{"formula": "spinel Y2CdS4", "sg": "Fd-3m", "xc": "HSE06", "theoretical min. direct gap [eV]": 2.134}
{"formula": "trigonal MgCd7Se8", "sg": "P3m1", "xc": "HSE06@PBE", "theoretical min. direct gap [eV]": 1.515}
{"formula": "orthorhombic AlB7N8", "sg": "Imm2", "xc": "LDA", "theoretical min. direct gap [eV]": 2.697}
{"formula": "rhombohedral GaIn2LuO6", "sg": "R3", "case": "using the ScIn2GaO6 cell parameters", "xc": "r²SCANh", "theoretical min. direct gap [eV]": 4.260}
{"formula": "SnGeO4", "sg": "Cmmm", "xc": "GW (G0W0@PBE)", "theoretical min. direct gap [eV]": 2.570}
{"formula": "AsSbSeTe2", "case": "free-standing 2D crystal", "xc": "HSE06", "theoretical min. direct gap [eV]": 0.944}
{"formula": "Sn3S2Se4", "case": "free-standing 2D crystal, biaxially strained in plane by -0.8%", "xc": "HSE06", "theoretical min. direct gap [eV]": 1.545}
{"formula": "wurtzite magnesium telluride", "sg": "P63mc", "case": "+2.4% (0001) biaxial strain, out-of-plane dimension fixed", "xc": "PBE0@PBE", "theoretical min. direct gap [eV]": 3.651, "experimental value": "unstrained MgTe (β, wurtzite, P63mc): band gap = 3.49 eV (direct)"}
{"formula": "AsTaBr8", "sg": "P2/m", "xc": "PBE+D3(BJ)", "theoretical min. direct gap [eV]": 0.553}
{"formula": "PbTiO3", "sg": "Pm-3m", "case": "at 20 GPa", "xc": "vdW-DF-cx", "theoretical min. direct gap [eV]": 1.498}
{"formula": "antimony(III) selenide", "case": "free-standing 2D crystal", "xc": "HSE06", "theoretical min. direct gap [eV]": 1.212}
{"formula": "ScLuF6", "sg": "P2/m", "xc": "HSE06", "theoretical min. direct gap [eV]": 8.054}
{"formula": "GaAlN2", "sg": "Cm", "xc": "LDA", "theoretical min. direct gap [eV]": 3.026}
{"formula": "zincblende zinc(II) sulfide", "sg": "F-43m", "case": "+2% strain applied along the [111] axis", "xc": "GW (G0W0@PBE)", "theoretical min. direct gap [eV]": 3.230, "experimental value": "ZnS (sphalerite, F-43m): band gap = 3.8 eV (p-type)"}
{"formula": "cubic trizinc diphosphide", "sg": "Ia-3", "xc": "PBEsol+D3", "theoretical min. direct gap [eV]": 0.272, "experimental value": "Zn3P2 (P42/nmc): band gap = 1.5 eV (300 K, direct)"}
{"formula": "rhombohedral AlInO3", "sg": "R3c", "case": "using the InGaO3 cell parameters", "xc": "r2SCAN", "theoretical min. direct gap [eV]": 2.782}
{"formula": "trigonal GaIn3Se4", "sg": "P3m1", "case": "-1% strain applied along the [1-100] axis", "xc": "PBE0@PBE", "theoretical min. direct gap [eV]": 1.698}
{"formula": "AlB3N3P", "sg": "Imm2", "case": "at 6 GPa", "xc": "HSE06@PBE", "theoretical min. direct gap [eV]": 2.852}
{"formula": "trigonal titania", "sg": "P3121", "xc": "HSE06", "theoretical min. direct gap [eV]": 4.960, "experimental value": "TiO2 (anatase, I41/amd): smallest direct gap = 3.98 eV (experiment quoted from earlier work)"}
{"formula": "AsSbSe2Te", "sg": "R3m", "xc": "HSE06", "theoretical min. direct gap [eV]": 0.549}
{"formula": "monoclinic SnCdMg2O4", "sg": "Pm", "case": "under 4 GPa", "xc": "rev-vdW-DF2", "remark": "doubtful: the cells may differ in a second way, such as a distortion that only some of them made, so their differences needn't come from the stated change", "theoretical min. direct gap [eV]": 1.387}
{"formula": "Ga2Al3BN6", "sg": "Cm", "xc": "PBE0", "theoretical min. direct gap [eV]": 5.290}
{"formula": "rhombohedral YLa5O9", "sg": "R3", "case": "(0001) in-plane biaxial strain of +3.6%", "xc": "LDA", "theoretical min. direct gap [eV]": 3.680}
{"formula": "orthorhombic AlGaPSb", "sg": "Pmm2", "xc": "r2SCAN", "theoretical min. direct gap [eV]": 0.675}